How well do first-principles methods describe Mn7SbO8(AsO4) (Imma)?

### Density
| source | value | notes |
|---|---|---|
| r2SCAN+U | 5.01 g/cm³ | calculated |
| expt. | 4.95 g/cm³ | manganostibite |
| expt. | 4.949 g/cm³ | manganostibite |

### Volume
| source | value | notes |
|---|---|---|
| r2SCAN+U | 12.21 Å³/atom | calculated |
| expt. | 11.87 Å³/atom | diffraction |